First-principles data

the RPA on formation and cohesion (on r2SCAN's orbitals) predicts that C₄H₇O₄N₇ [P1̄] has a RPA cohesive energy of 3.99 eV per atom and a RPA-calculated E_form of 0.01 eV per atom.
r2SCAN, Reuss's bound at 300 K predicts that AgGaTe2 [I-42d] has a r2SCAN Reuss-averaged bulk modulus at room temperature of 44.5 GPa. Experimentally, AgGaTe2 (I-42d) has a bulk modulus of 41.2 GPa (by x-ray diffraction under pressure, on a powder).
r2SCAN+rVV10 predicts that Ag2FeSnSe4 [Pmn21] has a net magnetic moment μ of 0.00 μB per atom.
PBEsol predicts that Sr₂Co₄GaSi₃ [P4mm] has a K_0 of 86 GPa.
r2SCAN+rVV10 predicts that the (001) Gd₃Te₄ surface [I4/mmm] has a surface energy per unit area of 0.63 J m-2.
PBE0 predicts that Mn₅O₈ [C2/m] has an enthalpy of formation of -1.83 eV per atom.
r2SCAN predicts that GdCo2B6 [Immm] has an enthalpy of formation of -0.44 eV per atom.
r2SCAN gives OsAl₂ [I4/mmm] a rigidity modulus of 157 GPa and a modulus of elasticity of 376 GPa.